According to evGW0@r²SCAN, orthorhombic TaSrNO2 (Ima2, orthorhombic) (ε_biax = -3% in the (001) plane) has a calculated band-gap energy of 1.92 eV. Measurements on unstrained TaSrNO2 (alloy, I4/mcm) find a band gap of 2.11 eV.
According to PBEsol, tetragonal Cd2K3F7 (I4/mmm, tetragonal) (using the K3Zn2F7 cell parameters) has an E_onset (α = 10 μm⁻¹) of 5.940 eV, a reflectance (589 nm) of 4.786 %, a RI at 589 nm of 1.560, a k at 589 nm of 0.000, a RI at 193 nm of 1.796 and a k at 193 nm of 0.288.
According to LAK, Ti4S6SeTe (P3m1) has a DOS within ~0.4 eV of EF of 0.323 states/eV per atom.
According to LDA, C2BiO3 (C2/m) (remark: doubtful: it includes the strain energy of another functional's geometry) has an E_f of -1.01 eV per atom.
At the SOGGA level, monoclinic As2Te5 (C2/m, monoclinic) (+2% (100) biaxial strain, out-of-plane dimension fixed) shows a DOS within ~0.2 eV of EF of 0.153 states/eV per atom.
At the vdW-DF3-opt1 level, Bi2ScS4Cl (C2/m) shows a reciprocal of the direction-averaged inverse hole effective mass of 0.648 mₑ.
According to r2SCAN, tetragonal Sc5GeS4 (I4/m, tetragonal) has an E_f of -1.92 eV per atom.
According to PBEsol, tetragonal IrCoFe6Ti8 (I4/mmm, tetragonal) has a second-order elastic constant C13 of 141.8 GPa, a second-order elastic constant C33 of 352.9 GPa, a second-order elastic constant C44 of 77.43 GPa, a maximum site-projected spin moment of 0.934 μ_B, an isotropic Poisson ratio (VRH) of 0.313 and an isotropic aggregate VP of 6.458 km/s.
At the DSH level, AsS2 (C2/m) (+2% uniaxial strain along [010], other dimensions held) shows a calculated minimum direct energy gap of 2.268 eV.
At the HSE06 level, orthorhombic hafnium germanate (HfGeO4) (Cmmm, orthorhombic) (ε_biax = -3.6% in the (100) plane) shows a first-shell O bond distance (max.) of 2.026 Å and a strain perpendicular to the (100) plane of 1.859 %.
According to GFN1-xTB (tight binding), orthorhombic ordered Zr0.5Ti2.5S4 (Cmmm, orthorhombic) (uniaxial strain ∥ [001]: -1.5%) has a DOS within ~0.4 eV of EF of 2.932 states/eV per atom.
At the r2SCAN level, tetragonal cadmium germanium diarsenide (CdGeAs2) (P-4m2, tetragonal) shows a cell volume per atom of 25.4 Å³ per atom.
According to PBEsol+DMFT, V2Se5 (P21/m) has a max. long-lived d moment (PM state) of 1.442 μ_B and a largest unscreened (instantaneous) d-shell local moment of 2.183 μ_B.
According to Stillinger-Weber (force field), HgZn4S2Se3 (R3m) has a polycrystalline shear modulus in the Voigt-Reuss-Hill approximation of 27.78 GPa, an aggregate Young's modulus Y (VRH) of 73.84 GPa, a second-order elastic constant C11 of 111.4 GPa, a second-order elastic constant C12 of 52.40 GPa, a second-order elastic constant C13 of 50.96 GPa and a second-order elastic constant C33 of 116.4 GPa.
According to r2SCAN, tetragonal Ir2CoCr13 (P4/mmm, tetragonal) (remark: doubtful) has a lowest q = 0 optical phonon frequency ν_opt (minus sign if imaginary) of 107.8 1/cm.
At the HSE06@PBE level, CaC2 (P-1) (started as P-1 (form 2)) shows a calculated band-gap energy of 3.36 eV.